Comparing methods with experiment: bulk modulus

Th (Fm-3m): experiment: 57.1 GPa (280 K, isothermal); 54 GPa (isothermal, piston-cylinder compression) | calculated: r²SCAN 55.28 GPa; GGA-PBEsol 61.02 GPa
α-ZnP2 (P43212): experiment: 62.91 GPa (listed as experimental); 63.6 GPa (by ultrasound, on a single crystal) | calculated: r²SCAN 77 GPa; r²SCAN+rVV10 80 GPa
eta-Ta2N3 (Pnma): experiment: 319 GPa (powder, experimental bulk modulus from cited work) | calculated: r²SCAN 347 GPa
orthorhombic CuGeO3 (Pmma): experiment: 40 GPa; 39.5 GPa (orthorhombic, hydrostatic pressure medium, high-pressure X-ray diffraction) | calculated: r²SCAN+U 52 GPa; r²SCAN 49 GPa; r²SCAN+U+rVV10 66 GPa; r²SCAN+rVV10 63.5 GPa
TlBiS2 (R-3m): experiment: 37.6 GPa; 37.65 GPa (powder, equation of state under pressure) | calculated: GGA-PBEsol 47.63 GPa; PET-OMAD-S (machine-learned potential) 43.01 GPa; r²SCAN+rVV10 49 GPa; r²SCAN 46 GPa
cubic perovskite KNiF3: experiment: 85 GPa (from the measured elastic constants of Rousseau et al. 1974); 85.07 GPa (perovskite, 298 K, adiabatic, ultrasonic pulse); 83.41 GPa (perovskite, 298 K, isothermal, ultrasonic pulse) | calculated: GGA-PBEsol 87.1 GPa; r²SCAN 86 GPa; PBE0 82.1 GPa; optB86b-vdW 84.1 GPa; LAK 92.4 GPa; RPBE 62.2 GPa; GGA-PBE 75 GPa; LDA 102 GPa
Cr2N (P-31m): experiment: 275 GPa | calculated: r²SCAN 178 GPa
B20 MnSi (P213): experiment: 167 GPa (X-ray diffraction in a diamond anvil cell); 164 GPa | calculated: r²SCAN+rVV10 194 GPa; GGA-PBEsol 215 GPa; GGA-PBE 206.8 GPa; MACE-MPA-0 (machine-learned potential) 168.2 GPa; r²SCAN 189 GPa; PET-OMat-S (machine-learned potential) 155 GPa
orthorhombic ZnSb: experiment: 54.75 GPa (single crystal, 300 K, Hill average of ultrasonic elastic constants) | calculated: LDA 61.9 GPa; GGA-PBEsol 56.6 GPa; HSE06 53.5 GPa; PBE0 54.7 GPa; GGA-PBE 47.4 GPa; r²SCANh 56.8 GPa; B3LYP 43.4 GPa; r²SCAN 55.3 GPa
PbO (P4/nmm): experiment: 23.1 GPa (powder, high-pressure X-ray diffraction) | calculated: r²SCAN 24 GPa; LDA 43.3 GPa; rVV10 32.24 GPa; rev-vdW-DF2 35.6 GPa; r²SCAN+rVV10 40.76 GPa
γ-WO3: experiment: 27 GPa | calculated: r²SCAN+U 41 GPa; r²SCAN 38 GPa; r²SCAN+rVV10 49 GPa
aragonite CaCO3 (Pnma): experiment: 66.5 GPa (high-pressure X-ray diffraction); 64.8 GPa (aragonite, powder, K0' = 4, high-pressure X-ray diffraction); 65.4 GPa (aragonite, powder, 298 K, high-pressure synchrotron X-ray diffraction) | calculated: r²SCAN 77 GPa; r²SCAN+rVV10 82 GPa
CsCl-type CsI: experiment: 12.47 GPa (CsCl structure, Murnaghan fit to 45 kbar, piston displacement compression); 12.8 GPa (CsCl structure, 298 K, adiabatic) | calculated: GGA-PBEsol 12.8 GPa; r²SCAN+D3 13.4 GPa; LDA 16.99 GPa; B3LYP 8.7 GPa; PBE0 10.1 GPa; HSE06 10.1 GPa; GGA-PBE 9.9 GPa; AM05 9.52 GPa
In2O3 (Pbca): experiment: 189 GPa (powder, synchrotron XRD in a diamond anvil cell) | calculated: r²SCAN 177 GPa; r²SCAN+rVV10 181 GPa
antifluorite Mg2Sn (Fm-3m): experiment: 41 GPa | calculated: vdW-DF-cx 42.6 GPa; MACE-MPA-0 (machine-learned potential) 43.81 GPa; PBE0 46.4 GPa; GGA-PBEsol 44.2 GPa; PBE+D3 42.72 GPa; r²SCAN+rVV10 47 GPa; LDA 47.17 GPa; GGA-PBE 40.72 GPa
Ca2FeReO6 (P21/c): experiment: 189 GPa (powder, 295 K, synchrotron XRD in a diamond anvil cell to about 30 GPa) | calculated: r²SCAN 175 GPa; r²SCAN+U 147 GPa